Computed values

We ran MACE-MPA-0 (machine-learned potential) on Mg₆Ag₂Pd in P3̄m1, trigonal and found that its volume is 19.2 Å³/atom.
We ran hybrid DFT (HSE06) on Ge₅Si₂C in Cmm2, orthorhombic (at 12 GPa) and found that its volume is 17.0 Å³/atom.
When Fe₇Pt in Im3̄m, cubic (on the lattice of Fe7Ni) is calculated with DFT-PBEsol, the density of states within about 0.2 eV of the Fermi level is 0.955 states/eV per atom, the spin polarisation near the Fermi level is 13.07 % and the largest spin moment on one atom is 2.443 μB.
Experiment gives ZnTe (P63mc) a band gap of 2.3 eV (nanostructure, micro-photoluminescence of single nanowires at room temperature). We ran mBEEF on hexagonal zinc telluride in P6₃mc, hexagonal (+1.5% biaxial strain in the (10-10) plane) and found that its calculated band gap is 1.56 eV.